Simulation summary

r2SCAN meta-GGA run on YAu2Si2 [No. 139], indium-for-silicon substitution (In_Si), site fraction 1/10 finished: unit-cell parameter a = 4.291 Å, c = 10.24 Å, average distance from the dopant site to its 5 nearest neighbors = 2.693 Å, relative change in volume per atom = 2.478 %
r2SCAN meta-GGA run on ScNi6Si6 [No. 162], copper-for-nickel substitution (Cu_Ni), site fraction 1/18 finished: unit-cell parameter a = 4.907 Å, c = 7.549 Å, average distance from the dopant site to its 10 nearest neighbors = 2.475 Å, relative change in volume per atom = 0.525 %
r2SCAN meta-GGA run on MgB7 [C2/m] finished: unit-cell parameter a = 10.05 Å, b-axis length = 10.44 Å, c = 5.957 Å
r2SCAN meta-GGA run on D022 NbAl3, zirconium-for-aluminum substitution (Zr_Al) (site 1 of 2), site fraction 1/27 finished: unit-cell parameter a = 3.873 Å, c = 8.551 Å, average distance from the dopant site to its 12 nearest neighbors = 2.886 Å, relative change in volume per atom = 1.737 %
r2SCAN meta-GGA run on TiNi2Si6 [P-3m1], Sc substituting for Ti, 1 in 4 finished: unit-cell parameter a = 3.704 Å, c = 10.80 Å, average distance from the dopant site to its 8 nearest neighbors = 2.707 Å, relative change in volume per atom = 1.260 %
DFT (PBEsol) run on Rb2LiHgF6 [No. 225] finished: unit-cell parameter a = 8.467 Å, mass density = 5.390 g cm⁻³, average nearest-neighbour interatomic distance = 2.253 Å, average distance d_avg from Rb to the 12 nearest atoms = 2.994 Å
r2SCAN meta-GGA run on In2GaAs3 [No. 146] finished: unit-cell parameter a = 7.279 Å, c = 20.77 Å
r2SCAN meta-GGA run on Zn3Mo2O9 [No. 11] finished: unit-cell parameter a = 7.755 Å, b-axis length = 7.103 Å, c = 8.365 Å, conventional unit-cell parameter β = 117.3 degrees; vs lab value: a = 7.757, b = 7.132, c = 8.37 Å (diffraction, on the paper's own axes)
DFT (PBEsol) run on BeCdSe2 [No. 26], arsenic-for-selenium substitution (As_Se) (site 1 of 2), site fraction 1/16 finished: unit-cell parameter a = 3.823 Å, b-axis length = 6.979 Å, c = 6.531 Å, average distance from the dopant site to its 2 nearest neighbors = 2.244 Å, relative change in volume per atom = -0.338 %
r2SCAN meta-GGA run on Y4O [No. 221], nitrogen-for-oxygen substitution (N_O), site fraction 1/8 finished: unit-cell parameter a = 4.969 Å, average distance from the dopant site to its 6 nearest neighbors = 2.461 Å, relative change in volume per atom = 0.163 %
DFT (PBEsol) run on W5Ag, (010) film, about 14 Å thick ({100} on the underlying cubic axes) finished: unit-cell parameter a = 4.535 Å, b-axis length = 4.539 Å, average nearest-neighbour interatomic distance = 2.674 Å, distance between the outermost atomic planes = 12.07 Å
r2SCAN+D3(BJ) run on WMo3Se6Te2 [Pmm2], Br substituting for Te, 1 in 4 finished: unit-cell parameter a = 3.341 Å, b-axis length = 13.27 Å, c = 5.795 Å, average distance from the dopant site to its 3 nearest neighbors = 2.616 Å, relative change in volume per atom = -1.628 %
r2SCAN meta-GGA run on IrCo2Ni3Si6 [No. 25] finished: unit-cell parameter a = 2.857 Å, b-axis length = 3.393 Å, c = 14.35 Å
r2SCAN meta-GGA run on ZrMoAl6 [P4/mmm], Nb substituting for Zr, 1 in 4 finished: unit-cell parameter a = 3.846 Å, c = 8.556 Å, average distance from the dopant site to its 12 nearest neighbors = 2.829 Å, relative change in volume per atom = -1.229 %
r2SCAN meta-GGA run on FrRbSb3 [Fmmm] finished: unit-cell parameter a = 9.582 Å, b-axis length = 11.28 Å, c = 17.85 Å
r2SCAN meta-GGA run on Pd3ZnO6 [Cmmm], In substituting for Zn, 1 in 4 finished: unit-cell parameter a = 7.111 Å, b-axis length = 9.935 Å, c = 3.151 Å, average distance from the dopant site to its 8 nearest neighbors = 2.319 Å, relative change in volume per atom = 1.483 %
r2SCAN meta-GGA run on Ni3Ga7 [No. 229], platinum-for-nickel substitution (Pt_Ni), site fraction 1/12 finished: unit-cell parameter a = 8.398 Å, average distance from the dopant site to its 9 nearest neighbors = 2.568 Å, relative change in volume per atom = 1.409 %
r2SCAN meta-GGA run on Co2Al5 [No. 194], germanium-for-aluminum substitution (Ge_Al) (next to 10 Al and 3 Co), site fraction 1/20 finished: unit-cell parameter a = 7.611 Å, c = 7.521 Å, average distance from the dopant site to its 13 nearest neighbors = 2.801 Å, relative change in volume per atom = 0.205 %
r2SCAN meta-GGA run on Ti6As2O [No. 12] finished: unit-cell parameter a = 9.961 Å, b-axis length = 3.350 Å, c = 7.867 Å, mass density = 5.733 g cm⁻³, average nearest-neighbour interatomic distance = 2.314 Å, conventional unit-cell parameter β = 91.22 degrees
r2SCAN meta-GGA run on Hf2PtNiSi2 [No. 160], gold-for-platinum substitution (Au_Pt), site fraction 1/4 finished: unit-cell parameter a = 4.191 Å, c = 20.58 Å, average distance from the dopant site to its 8 nearest neighbors = 2.649 Å, relative change in volume per atom = 0.513 %
r2SCAN meta-GGA run on ZrCoPt2 [No. 123] finished: unit-cell parameter a = 3.924 Å, c = 3.971 Å
r2SCAN meta-GGA run on Ir4InSe8 [No. 119] finished: unit-cell parameter a = 7.516 Å, c = 10.63 Å
r2SCAN meta-GGA run on Mg6CdZnO8 [No. 65], antimony-for-magnesium substitution (Sb_Mg) (site 2 of 2), site fraction 1/12 finished: unit-cell parameter a = 6.185 Å, b-axis length = 17.74 Å, c = 3.076 Å, average distance from the dopant site to its 6 nearest neighbors = 2.267 Å, relative change in volume per atom = 6.307 %
r2SCAN meta-GGA run on D024 TiPt3 finished: unit-cell parameter a = 5.550 Å, c = 9.042 Å; vs lab value: a = 5.52, c = 9.019 Å (D0_24)